First-principles data

According to PBEsol, delafossite AlCuO2 [R-3m, No. 166] has a volume of 9.9 Å³/atom. When AlCuO2 (R-3m) is measured, the volume is 10.04 Å³/atom (diffraction).
At the EAM (force field) level, AuMo [Pm-3m, No. 221] shows a volume of 16.6 Å³/atom.